NdNiO2 (P4/mmm): theory against experiment

Lattice constant c. Calculations give 3.22 Å with DFT-PBEsol. Experiment gives 3.281 Å (diffraction) and 3.279 Å (infinite-layer tetragonal, 300 K, powder XRD).

Volume. Calculations give 11.86 Å³/atom with DFT-PBEsol, 12.68 Å³/atom with optPBE-vdW, 12.57 Å³/atom with DFT-r2SCAN, 12.65 Å³/atom with CHGNet 0.3.0 (machine-learned potential) and 12.66 Å³/atom with r²SCAN+U. In the lab it is 12.61 Å³/atom (diffraction).

Lattice constant a. Calculations give 3.838 Å with DFT-PBEsol. Measurements give 3.928 Å (infinite-layer tetragonal, 300 K, powder XRD) and 3.921 Å (diffraction).